First-principles data

As measured, In0.5Al0.5P (zincblende random alloy, F-43m) has a smallest direct gap of 2.6 eV (film, low-temperature optical absorption). When ordered In0.5Al0.5P (P-4m2, tetragonal) (same cell size and shape as GaAlP2) is calculated with GLLB-SC, the calculated bandgap is 2.39 eV.